Q: What does r2SCAN+rVV10//rev-vdW-DF2 give for a (110)-oriented surface of Al3Sc [Pm-3m] (outer planes as cut: AlSc/Al2/AlSc/Al2 at depths of 0.0/1.4/2.9/4.3 Å) (remark: not checked against measurements)?
A: The work function is 3.72 eV.

Task: estimate the r2SCAN+rVV10//rev-vdW-DF2 result for a (110)-oriented surface of IrSi [Pnma] (outer planes as cut: Si/Ir2/Si/Si at depths of 0.0/0.5/1.0/1.4 Å, axes: 5.6 × 3.3 × 6.3 Å) (remark: not checked against measurements).
Answer: work function 4.97 eV
Experiment gives IrSi (Pnma) a work function of 5.08 eV (photoemission in UHV).

Q: What does rev-vdW-DF2 give for a (111)-oriented surface of NiSi [Pnma] (outer planes as cut: Ni/Si/Ni/Si at depths of 0.0/0.7/1.0/1.1 Å, axes: 5.2 × 3.4 × 5.6 Å) (remark: not checked against measurements)?
A: The work function is 4.90 eV.
Experiment gives NiSi (Pnma) a work function of 4.82 eV.

Task: estimate the rev-vdW-DF2 result for the (021) surface of ScSi [Cmcm] (outer planes as cut: Sc/Si/Si/Sc at depths of 0.0/1.1/1.6/2.8 Å, axes: 4.0 × 9.9 × 3.7 Å) (remark: not checked against measurements).
Answer: work function 2.75 eV

Q: What does RPBE give for the copper (100) face carrying 25% of a monolayer of O (remark: the added element's arrangement is assumed)?
A: The work function is 4.90 eV.

Task: estimate the r2SCAN+rVV10 result for Ru(0001) with a top layer of composition Ru0.75Cr0.25 (remark: the added element's arrangement is assumed).
Answer: work function 4.97 eV

Task: estimate the r2SCAN+rVV10//rev-vdW-DF2 result for a (10-12)-oriented surface of NbSi2 [P6_422] (outer planes as cut: Si/NbSi/Nb/NbSi at depths of 0.0/0.4/0.8/1.3 Å) (remark: not checked against measurements).
Answer: work function 4.27 eV
In experiments on NbSi2 (P6222), the work function is 4.19 eV (298 K).

Q: What does r2SCAN+rVV10//rev-vdW-DF2 give for a (021)-oriented surface of ZrSi2 [Cmcm] (outer planes as cut: Zr/Zr/Si/Si at depths of 0.0/0.3/0.9/1.3 Å, axes: 3.7 × 14.8 × 3.7 Å) (remark: not checked against measurements)?
A: The work function is 3.15 eV.
Experiment gives ZrSi2 (Cmcm) a work function of 3.9 eV.

Task: estimate the RPBE on rescaled PBEsol geometries result for the (401) surface of Ir [Fm-3m] (unreconstructed, vicinal to (100)) (remark: not checked against measurements).
Answer: work function 5.08 eV
In experiments on Ir (fcc, Fm-3m), the work function is 5.27 eV (298 K).

Task: estimate the RPBE//rev-vdW-DF2 result for a (110)-oriented surface of CoSi [P2_13] (outer planes as cut: CoSi/Si/Si/CoSi at depths of 0.0/0.6/1.0/1.6 Å) (remark: not checked against measurements).
Answer: work function 4.69 eV
Experiment gives CoSi (P213) a work function of 4.87 eV (polycrystal).

Q: What does rev-vdW-DF2 give for the (011) surface of Ni2Si [Pnma] (outer planes as cut: Ni2/Si2/Si2/Ni2 at depths of 0.0/0.2/1.1/1.2 Å, axes: 5.0 × 3.7 × 7.0 Å) (remark: not checked against measurements)?
A: The work function is 5.08 eV.
Measurements on Ni2Si (Pnma) find a work function of 4.9 eV.

Task: estimate the optB88-vdW//rev-vdW-DF2 result for a (10-11)-oriented surface of TaSi2 [P6_422] (outer planes as cut: Si/TaSi/Ta/TaSi at depths of 0.0/0.5/1.1/1.7 Å) (remark: not checked against measurements).
Answer: work function 4.74 eV
As measured, TaSi2 (P6222) has a work function of 4.71 eV (298 K).

Q: What does rev-vdW-DF2 give for a (213)-oriented surface of WSi2 [I4/mmm] (axes: 3.2 × 3.2 × 7.9 Å) (remark: not checked against measurements)?
A: The work function is 4.53 eV.
When WSi2 (I4/mmm) is measured, the work function is 4.7 eV (300 K).

Q: What does RPBE give for Ta(110) with a top layer of composition Ta0.75W0.25 (remark: the added element's arrangement is assumed)?
A: The work function is 4.59 eV.

Q: What does r2SCAN+rVV10 on rescaled PBEsol geometries give for the (533) surface of Mo [Im-3m] (unreconstructed, vicinal to (211)) (remark: not checked against measurements)?
A: The work function is 4.13 eV.
When Mo (Im-3m) is measured, the work function is 4.5 eV (polycrystal, Kelvin probe).

Task: estimate the r2SCAN+rVV10//rev-vdW-DF2 result for a (011)-oriented surface of Rh2Si [Pnma] (outer planes as cut: Si2/Rh2/Rh2/Rh2 at depths of 0.0/0.1/1.1/1.4 Å, axes: 5.5 × 3.9 × 7.4 Å) (remark: not checked against measurements).
Answer: work function 4.78 eV

Q: What does RPBE//rev-vdW-DF2 give for a (0001)-oriented surface of VSi2 [P6_222] (remark: not checked against measurements)?
A: The work function is 4.03 eV.
As measured, VSi2 (P6222) has a work function of 3.2 eV (298 K).

Q: What does r2SCAN+rVV10//rev-vdW-DF2 give for a (001)-oriented surface of ZrAl3 [I4/mmm] (outer planes as cut: Al2/Al/Zr/Al2 at depths of 0.0/2.2/2.3/4.3 Å, axes: 4.0 × 4.0 × 17.3 Å) (remark: not checked against measurements)?
A: The work function is 4.26 eV.
When ZrAl3 (phase not stated) is measured, the work function is 3.31 eV (1400 K, approximate).

Q: What does r2SCAN+rVV10 on rescaled PBEsol geometries give for the (1 1 -2 10) face of Co [P6_3/mmc] (stepped surface with (0001) terraces, unreconstructed) (remark: not checked against measurements)?
A: The work function is 4.57 eV.

Task: estimate the optB88-vdW//rev-vdW-DF2 result for a (001)-oriented surface of VAl3 [I4/mmm] (outer planes as cut: AlV/Al2/AlV/Al2 at depths of 0.0/2.1/4.1/6.2 Å, axes: 3.8 × 3.8 × 8.3 Å) (remark: not checked against measurements).
Answer: work function 4.58 eV

Task: estimate the GGA-PBEsol result for a (335)-oriented surface of TiN [Fm-3m] (unreconstructed stepped surface with N-terminated (111) terraces, edge termination favoured by PBEsol at midpoint chemical potentials, minimum coordination number 3 (on N), N-deficient by 0.33 atoms per period vs. bulk and terraces) (remark: not checked against measurements).
Answer: work function 5.73 eV
In experiments on TiN (Fm-3m), the work function is 3.75 eV.

Task: estimate the LDA on rescaled PBEsol geometries result for a (335)-oriented surface of NiSi2 (fluorite structure, unreconstructed, terrace ending in a whole Si-Ni-Si layer, vicinal to (111), lowest-energy edge termination in PBEsol at midway chemical potentials, whose least coordinated atom is Si with 5 neighbours, stoichiometric) (remark: not checked against measurements).
Answer: work function 4.98 eV

Q: What does GGA-PBEsol give for the (3 2 -1) surface of W [Im-3m] (unreconstructed, vicinal to (110)) (remark: not checked against measurements)?
A: The work function is 4.52 eV.

Task: estimate the RPBE result for 1 ML pseudomorphic Cu/Rh(111) (remark: the added element's arrangement is assumed).
Answer: work function 4.52 eV